* Sc5InN6 (Cmmm, No. 65): optB88-vdW calculated direct gap Eg,dir 0.565 eV
* antifluorite Rb2Se (Fm-3m), at 2 GPa: SCAN calculated direct gap Eg,dir 2.787 eV
* Ge3TiO8 (C2/m): r2SCAN calculated direct gap Eg,dir 2.413 eV
* ordered Mg0.5Zn0.5O (P-3m1, No. 164), uniaxial [11-20] strain of +2.4%: HSE06@PBE calculated direct gap Eg,dir 3.674 eV [lab value: Mg0.5Zn0.5O (alloy, P63mc): band gap = 4.5 eV (film)]
* wurtzite GeC (P63mc), started as wurtzite: r2SCAN calculated direct gap Eg,dir 3.259 eV
* scheelite ThGeO4, +1.5% biaxial strain parallel to (001): PBEsol calculated direct gap Eg,dir 3.921 eV
* BiSbS3 (Pmc21, No. 26): HSE06@PBE calculated direct gap Eg,dir 1.937 eV
* α-quartz GeO2 (P3121, No. 152): PBEsol calculated direct gap Eg,dir 3.428 eV [lab value: band gap = 6.6 eV (hexagonal, quartz type)]
* ordered Ga0.5Al0.5BN2 (Pmm2, No. 25): HSE06 calculated direct gap Eg,dir 4.049 eV
* TlAlTi2S6 (Pmm2, No. 25): PBE0 calculated direct gap Eg,dir 2.696 eV
* marcasite-type RuSb2: r2SCAN calculated direct gap Eg,dir 0.683 eV [lab value: smallest direct gap = 0.79 eV (orthorhombic marcasite-type, single crystal, along c, infrared reflectivity)]
* ordered Sr0.5Ca0.5HfO3 (Cmmm, No. 65): HSE06 calculated direct gap Eg,dir 5.379 eV
* La2PbSnO6 (R-3), +2% biaxial strain in the (0001) plane: LDA calculated direct gap Eg,dir 2.449 eV
* ZnSnO3 (R32): HSE06@PBE calculated direct gap Eg,dir 2.819 eV [lab value: ZnSnO3 (R-3): band gap = 3.7 eV (powder, optical absorption)]
* ordered Ge1.5Si1.5N4 (P-6, No. 174): PBE+D3 calculated direct gap Eg,dir 3.058 eV
* Y2Hf2O5Se2 (I4/mmm, No. 139), at 4 GPa: PBE0 calculated direct gap Eg,dir 3.696 eV
* ZnCl2 (R-3m, No. 166): HSE06@PBE calculated direct gap Eg,dir 5.789 eV
* Zn5HgSTe5 (Cm, No. 8): PBE0@PBE calculated direct gap Eg,dir 2.062 eV
* KCuH2Te2 (Pm, No. 6), at the lattice parameters of KNaH2Te2: r2SCANh calculated direct gap Eg,dir 1.951 eV
* ordered In0.5Ga0.5P0.75As0.25 (R3m, No. 160), +3% biaxial strain parallel to (0001): HSE06 calculated direct gap Eg,dir 0.816 eV
* TlReS4 (I41/amd, No. 141), at 3 GPa: HSE06@PBE calculated direct gap Eg,dir 1.472 eV
* ordered Mg0.5Zn0.5Te (P3m1, No. 156), +2.4% biaxial strain parallel to (0001): LDA calculated direct gap Eg,dir 1.258 eV
* ordered Sr0.5Ca0.5TiO3 (P4/mmm, No. 123): r2SCAN+rVV10 calculated direct gap Eg,dir 2.380 eV
* CaCdPI (Pmm2), at 1 GPa: HSE06@PBE calculated direct gap Eg,dir 2.371 eV
* ordered K0.5Na0.5ZnF3 (Fm-3m, No. 225), uniaxial [001] strain of -3%: HSE06@PBE calculated direct gap Eg,dir 5.821 eV
* ordered In0.5Ga0.5Se0.5Te0.5 (R3m, No. 160), -1.2% biaxial strain parallel to (0001): PBEsol+D3 calculated direct gap Eg,dir 0.505 eV
* ordered Mg0.75Cd0.25O (Pm-3m, No. 221), -1% biaxial strain parallel to (110): PBEsol calculated direct gap Eg,dir 3.055 eV
* tetragonal BiOI: GW (G0W0 from PBE) calculated direct gap Eg,dir 2.744 eV [lab value: smallest direct gap = 1.94 eV (298 K, optical absorption)]
* ordered Ga0.5Al0.5As (P3m1, No. 156), -1.6% biaxial strain parallel to (0001): HSEsol calculated direct gap Eg,dir 1.646 eV
* YScN2 (P3m1, No. 156): r2SCAN calculated direct gap Eg,dir 1.086 eV
* PbZnSSe (P3m1, No. 156), uniaxial [1-100] strain of +0.75%: PBE0@PBE (remark: doubtful: the step to a band edge, which was taken from another method's bands, may not hold here) calculated direct gap Eg,dir 1.057 eV
* TiPtS2Se2 (P2/m, No. 10): rev-vdW-DF2 (remark: doubtful: the gap is so narrow that the bands may be crossed or inverted) calculated direct gap Eg,dir 0.228 eV